cubic Al$_4$AsN$_3$ (space group P$\bar{4}$3m), P$_{\mathrm{N}}$, 1 in every 12 substituted / PBE / cell parameter a: 4.803 Å / avg. dopant–NN distance (4 neighbors): 2.377 Å
Al5B2P7 (space group Cm) / r2SCAN / cell parameter a: 6.417 Å / b lattice parameter: 25.76 Å / c lattice constant: 3.649 Å
zinc-blende ZnSe (space group F-43m), (110) surface, 11.9 Å film / PBE / electron affinity: 3.86 eV [experiment: electron affinity 4.12 eV ((110) face, photoemission ionisation energy minus band gap)]
rhombohedral Hf$_5$CN$_4$ (space group R$\bar{3}$m) / PW91 / density of states within about 0.4 eV of the Fermi energy: 0.252 states/eV per atom
monoclinic CaCdF$_4$ (calcium cadmium fluoride) (space group C2/m), (100) face, 12.5-Å-thick slab / PBEsol / surface energy σ: 0.40 J/m2
L12 Fe$_3$Ge(111) surface, 4.1-Å-thick slab / PBEsol / net spin moment: 1.70 μ_B/atom
trigonal Cd$_2$HgTe$_3$ (cadmium mercury telluride) (space group P3m1), Ga$_{\mathrm{Cd}}$ (site 2 of 2), Ga doping level: 25% / PBEsol / cell parameter a: 4.629 Å / c lattice constant: 11.01 Å / avg. dopant–NN distance (4 neighbors): 2.739 Å / relative change in volume per atom: -0.931 %
rhombohedral arsenous iodide (AsI$_3$) (space group R$\bar{3}$) / PET-OMAD-S+D3(BJ) (machine-learned potential) / c$_{44}$: 10.81 GPa / polycrystalline Poisson's ratio ν (Hill average): 0.246
MoReS4 (space group Cm), sheet, 2 layers / rev-vdW-DF2 / density of states within about 0.2 eV of the Fermi energy: 0.464 states/eV per atom
monoclinic In$_2$Al$_3$As$_5$ (indium aluminum arsenide) (space group C2), In$_{\mathrm{As}}^{×}$ (site 3 of 3), calculated in a cell of 40 atoms / PBE (remark: doubtful) / calculated width of the largest electronic gap close to E$_F$: 0.332 eV
orthorhombic Mo$_2$S$_3$Se (space group Pmn2$_1$) / PBE+D3(BJ) / cell parameter a: 3.180 Å / b lattice parameter: 12.30 Å / c lattice constant: 5.502 Å
orthorhombic InAl$_3$As$_4$ (indium aluminum arsenide) (space group Amm2) / PET-OMat-S (machine-learned potential) / average volume per atom: 24.9 Å³ per atom